Calculated properties

AuSO4 (I-4) was studied in r2SCAN+SOC (remark: doubtful: a missing or small moment may come from starting with too little spin, or none), where its calculated VBM–CBM gap equals 0.00 eV. Within HSE12s, Hf₂TlC MAX phase (uniaxial strain ε = -1.5% along [0001]) is found to have a calculated VBM–CBM gap of 0.00 eV. Within HSE06, Cs₂NaIrCl₆ (Fm3̄m) (fixed Cs₂AgIrCl₆ cell) is found to have a calculated VBM–CBM gap of 3.13 eV. Within HSE06, HfWVTe₆ (P3m1) is found to have a calculated VBM–CBM gap of 0.00 eV. Experiment gives unstrained Sr3Ti2O7 (layered perovskite, I4/mmm) a band gap of 3.2 eV. Within vdW-DF-cx, n = 2 Ruddlesden–Popper Sr₃Ti₂O₇ (ε_biax = -4.5% in the (110) plane, all other strains zero) is found to have a calculated VBM–CBM gap of 1.95 eV. Na2CoF2Cl2 (C2/m) (spins up-down-up-down) was studied in HSE06 (remark: doubtful), where its calculated VBM–CBM gap equals 4.69 eV. Within mBJ, bismuth indate (Pna2₁) (ε_biax = +2.25% in the (100) plane, all other strains zero) is found to have a calculated VBM–CBM gap of 3.98 eV. Cu₄Al₂InBS₈ (C2) (+1% biaxial strain parallel to (001)) was studied in LDA+U, where its calculated VBM–CBM gap equals 1.86 eV. Sr₂Pt₃LiAs₄ (P4̄m2) was studied in r2SCAN+SOC, where its calculated VBM–CBM gap equals 0.00 eV. C₄H₂N₁₀O₇ (Pc) was studied in HSE06+D3(BJ), where its calculated VBM–CBM gap equals 3.20 eV. Experimentally, unstrained AgGaS2 (I-42d) has a band gap of 2.7 eV (300 K, thermal gap). chalcopyrite silver thiogallate (I4̄2d) (+1.6% biaxial strain parallel to (100)) was studied in HSE06, where its calculated VBM–CBM gap equals 2.23 eV. Within r2SCAN, Y₃RhAgPdGa₃ (P6̄) is found to have a calculated VBM–CBM gap of 0.00 eV. Within optB88-vdW, AuLi₂ (Immm) (remark: doubtful: it relaxed to a cell whose proportions differ from the given one's by over 8%) is found to have a calculated VBM–CBM gap of 0.00 eV. Within vdW-DF-C09, C16H4Cl4N4 (P-1) (+1% biaxial strain in the (010) plane) is found to have a calculated VBM–CBM gap of 1.60 eV. When N2 (Pa-3) is measured, the optical gap is 8.5 eV (film, 6 K, VUV absorption). α-nitrogen (Pa3̄) (starting from the P213 structure) was studied in GW (G₀W₀@HSE06), where its calculated VBM–CBM gap equals 14.15 eV. As measured, WB (I41/amd) has a band gap of 0 eV (a metal, no gap). MoB-type tungsten monoboride was studied in AM05, where its calculated VBM–CBM gap equals 0.00 eV. Within r2SCAN, ZnN6 (C2) is found to have a calculated VBM–CBM gap of 3.87 eV. Experiment gives GaP0.5As0.5 (alloy, F-43m) a band gap of 2.05 eV. ordered GaP₀.₅As₀.₅ (Cm) was studied in r2SCAN, where its calculated VBM–CBM gap equals 1.60 eV. In experiments on SnS2 (P-3m1), the band gap is 2.22 eV (single crystal, n-type, grown by chlorine vapor transport). Within HSE06, tin(IV) sulfide (Fd3̄m) (+1.2% [001]/[110] shear strain) is found to have a calculated VBM–CBM gap of 2.14 eV. Within rMS-RPBEl, Ti₃Pt₄ (I4/mmm) (fixed Ti₃Cu₄ cell) is found to have a calculated VBM–CBM gap of 0.00 eV. Within r2SCAN+D4, xenon dichloride (I4/mmm) is found to have a calculated VBM–CBM gap of 3.11 eV. CsNaCd₂Sb₂ (P3̄m1) (uniaxial strain ε = -1.5% along [11̄00]) was studied in OFR2, where its calculated VBM–CBM gap equals 0.00 eV. ordered YP₀.₂₅Sb₀.₇₅ (Cmmm) was studied in HSE06, where its calculated VBM–CBM gap equals 0.00 eV. Within HSE06, In₂Cu₂Hf₂Se₅S (Pm) (+3% strain along [100], no Poisson relaxation) is found to have a calculated VBM–CBM gap of 1.07 eV. EuTaS₄ (C2/c) was studied in PBEsol, where its calculated VBM–CBM gap equals 0.00 eV. CoNi₃Si₈ (Cmmm) (+1.5% biaxial strain parallel to (010)) was studied in vdW-DF, where its calculated VBM–CBM gap equals 0.00 eV. As measured, CaF2 (Fm-3m) at ambient pressure has a band gap of 12.0 eV. calcium fluoride (P6₃/mmc) (P = 8 GPa) was studied in HSE06, where its calculated VBM–CBM gap equals 8.65 eV. Within r2SCAN, Zn₂ScAl₃O₈ (Cm) is found to have a calculated VBM–CBM gap of 3.47 eV. Within HSE06+D3, C₂H₆Zn (P2₁/c) (P = 2 GPa) is found to have a calculated VBM–CBM gap of 5.55 eV. Within HSE06, Ga2As2Se3Te3 (P2/m) (+1% uniaxial strain along [010]) is found to have a calculated VBM–CBM gap of 0.00 eV. Within HSE06, Ge₃SnSe₂Te₂ (P4/mmm) is found to have a calculated VBM–CBM gap of 0.00 eV. Within HSE06, CaCo7O12 (Im-3) (remark: not the ground state) is found to have a calculated VBM–CBM gap of 0.00 eV.